Computed values

TiTa2C (titanium tantalum carbide) (Cmmm) (on the lattice of ZrTa2C) was studied in PBEsol, where its average DOS within approximately ±0.2 eV of the Fermi level equals 0.656 states/eV per atom and its mean Fermi velocity ⟨vF⟩ equals 2.975 10⁵ m/s.
In experiments on unstrained C4H16B5NO11 (P1), the volume is 9.50 Å³/atom (120 K, diffraction). C4H16B5NO11 (P1) (-1.5% biaxial strain in the (001) plane) was studied in SevenNet-0+D3(BJ) (machine-learned potential), where its volume equals 9.1 Å3/atom.
Within HSE06+D3, Se2S (P2_1) (at 4 GPa) is found to have a calculated minimum direct band gap of 2.099 eV and a harmonic mean of the directional hole effective masses of 0.848 m₀.
ordered Sn0.4Si0.6 (Imma) (on the lattice of Ge2Si3) was studied in LAK, where its calculated Eg equals 0.00 eV.
Co2Mo2Si3Ge (P4mm) was studied in PET-OMat-S (machine-learned potential), where its lowest Γ-point phonon frequency excluding acoustic modes (imaginary reported as negative) equals 60.39 cm⁻¹.
PbHg2Zn3Se6 (Pmm2) (on the lattice of CdHg2Zn3Se6) was studied in HSE06, where its calculated minimum direct band gap equals 1.456 eV and its median optical transition energy equals 5.459 eV.
Sn2Ge5Se7 (R-3m) (+3% biaxial strain in the (0001) plane) was studied in HSE06, where its calculated Eg equals 0.00 eV.
Within HSE06, Mg2Zn2S3Se (R3m) is found to have a calculated minimum direct band gap of 3.097 eV and a median optical transition energy of 7.597 eV.
Within AK13, NaCu2InTiSe4 (P-42m) is found to have a CBM effective mass of 1.87 m₀.
CsIF6 (cesium hexafluoroiodate(V)) (R-3m) was studied in r²SCAN, where its lattice constant a equals 5.828 angstrom, its length of lattice vector c equals 16.17 angstrom, its ρ_calc equals 3.915 g/cm³ and its mean distance to the closest neighbouring atom equals 2.155 angstrom.
Within HSE06, BaSr2MgTe4 (Imma) is found to have a calculated Eg of 2.10 eV.
ordered SnS1.5Se0.5 (P-1) (-3.6% biaxial strain in the (001) plane) was studied in PET-MAD-S 1.6+D3(BJ) (machine-learned potential), where its volume equals 22.7 Å3/atom.
Within PBEsol, MgPb3Se2Te2 (Cmmm) is found to have a volume of 29.1 Å3/atom.
Ba2CoLiN (barium cobalt lithium nitride) (P4/mmm) (on the lattice of Ba2CoAgN) was studied in PBEsol, where its C33 equals 237.6 GPa, its C44 equals 18.72 GPa, its largest single-site spin moment (m_max) equals 0.000 Bohr magnetons, its Hill-averaged Poisson ratio equals 0.283, its polycrystalline longitudinal sound velocity equals 4.210 km/s and its S-wave velocity of the polycrystalline material equals 2.317 km/s.
TiC (P63/mmc) (at 2 GPa) was studied in HSE06, where its calculated Eg equals 0.00 eV.
Within PBEsol+DMFT, the Ta-Ir-Co compound TaIr2Co (Ama2) is found to have a largest lasting magnetic moment of any d shell in the paramagnetic regime of 0.247 Bohr magnetons, a largest unscreened (instantaneous) d-shell local moment of 1.488 Bohr magnetons and a quasiparticle mass renormalisation of 1.301.